We ran BEEF-vdW on CsPbI2Br (space group Pnma) and found that its heat of formation is -1.2 eV atom⁻¹.
When Li2In2GeSe6 (space group Cc) (at the r2SCAN+rVV10 geometry) is calculated with evGW0, the calculated Eg^dir is 2.87 eV. Experimentally, it has an optical gap of 2.3 eV (at an unstated temperature).